First-principles data

In experiments on MoTe2 (P63/mmc), the electron affinity is 4.14 eV (film, 5.6 nm, UPS valence edge combined with the Tauc gap). hybrid DFT (HSE06) gives a sheet of hexagonal MoTe2 (P-6m2) (1 layer) an electron affinity of 3.69 eV.
WC gives the (100) face of tetragonal NaBeP (P4/nmm) (5.6 Å film) an electron affinity of 3.04 eV.
hybrid DFT (HSE06) predicts that the (001) face of monoclinic SrBiBS4 (C2/m) (14.6 Å film) has an electron affinity of 3.69 eV.
hybrid DFT (HSE06) predicts that the (001) surface of KAuS3 (C2/c) (13.8 Å film) has an electron affinity of 2.56 eV.
hybrid DFT (HSE06) gives the (11-20) face of trigonal InGeGaTe3 (P3m1) (4.2 Å film) (remark: doubtful: this k-mesh is coarse for a metal) an electron affinity of 4.21 eV.
DFT (LDA) gives a sheet of ordered Hf0.75Ti0.25S1.25Se0.75 an electron affinity of 5.59 eV.
HISS+SOC predicts that the (11-20) face of rhombohedral RaSnF6 (R-3) (7.6 Å film) has an electron affinity of 3.00 eV.
r²SCAN+D3(BJ) gives the (11-20) surface of MgBeZnTe3 (P3m1) (4.2 Å film) an electron affinity of 3.35 eV.
DFT (r2SCAN) gives the (100) surface of InMnF3 (C2/m) (16.2 Å film) (remark: not the ground state) an electron affinity of 2.75 eV.
HSE06@PBE gives the (001) face of tetragonal NaReO4 (I41/a) (8.7 Å film) an electron affinity of 4.04 eV.
rev-vdW-DF2 predicts that the (100) face of monoclinic BaCuBSe3 (C2/m) (15.4 Å film) (remark: doubtful: the cells may differ in a second way, such as a distortion that only some of them made, so their differences needn't come from the stated change) has an electron affinity of 3.45 eV.
DFT (r2SCAN) predicts that the (010) face of monoclinic Cu2HgSiSeTe3 (Cm) (12.8 Å film) (remark: doubtful: the cells may differ in a second way, such as a distortion that only some of them made, so their differences needn't come from the stated change) has an electron affinity of 4.74 eV.
HISS predicts that the (100) face of tetragonal Ba2HfSe4 (I4/mmm) (12.8 Å film) has an electron affinity of 3.42 eV.
DFT-PBEsol predicts that the (100) face of orthorhombic ordered AlP0.6Sb0.4 (Imm2) (8.1 Å film) has an electron affinity of 4.32 eV.
HSE12 gives a (110) film of Fr2Se (about 15 Å thick) an electron affinity of 1.49 eV.
DFT (r2SCAN) predicts that a sheet of Zr6PS9Te2 (close pair) has an electron affinity of 4.97 eV.
hybrid DFT (HSE06) predicts that a neutral Ga vacancy (site 5 of 8) in a sheet of Ga4Te2SeS (32-atom cell) (remark: doubtful) has an electron affinity of 5.47 eV.
hybrid DFT (HSE06) predicts that a sheet of monoclinic Bi2Sb2Ga2Te9 (C2/m) (1 layer) (remark: doubtful: this k-mesh is coarse for a metal) has an electron affinity of 4.44 eV.
LAK gives the (110) face of monoclinic K2Se5 (C2/m) (12.3 Å film) an electron affinity of 1.96 eV.
rev-vdW-DF2 predicts that a sheet of rhombohedral La2GeI2 (R-3m) (3 layers) has an electron affinity of 4.63 eV.
r²SCAN+D3(BJ) gives the (110) surface of TiVO4 (I41md) (11.4 Å film) an electron affinity of 5.63 eV.
DFT-PBEsol predicts that the (11-20) face of rhombohedral In3Al2N4As (R3m) (5.3 Å film) has an electron affinity of 4.64 eV.
DFT (r2SCAN) predicts that the (100) face of monoclinic MgPbS2 (C2/m) (22.5 Å film) has an electron affinity of 2.95 eV.
hybrid DFT (HSE06) gives the (11-20) surface of AuCoS2 (R-3m) (10.0 Å film) an electron affinity of 4.88 eV.
DFT-PBEsol predicts that the (100) face of tetragonal AcZnAsO (P4/nmm) (4.1 Å film) has an electron affinity of 3.23 eV.
hybrid DFT (HSE06) predicts that neutral antisite Sn on the Zn sublattice in a sheet of SnZnSeTe (36-atom cell) (remark: doubtful) has an electron affinity of 4.47 eV.
hybrid DFT (HSE06) predicts that the (11-20) face of rhombohedral InTeS2 (R-3m) (3.8 Å film) (remark: doubtful) has an electron affinity of 5.26 eV.
r²SCAN+D3(BJ)-ATM predicts that the (110) face of orthorhombic Bi2SeO6 (Ccce) (5.3 Å film) has an electron affinity of 3.03 eV.
MS0 gives the (11-20) face of trigonal ordered InP0.25As0.25Sb0.5 (P3m1) (11.0 Å film) an electron affinity of 4.01 eV.
DFT-PBEsol predicts that the (110) surface of Al2PSb (I-42d) (4.1 Å film) has an electron affinity of 3.79 eV.
DFT (r2SCAN) gives the (010) face of monoclinic ordered Cd0.25Zn0.75S (Cm) (5.8 Å film) an electron affinity of 3.44 eV.
PBEsol+D3 predicts that the (100) face of tetragonal NaMg2InSe4 (I-42m) (6.2 Å film) has an electron affinity of 3.77 eV.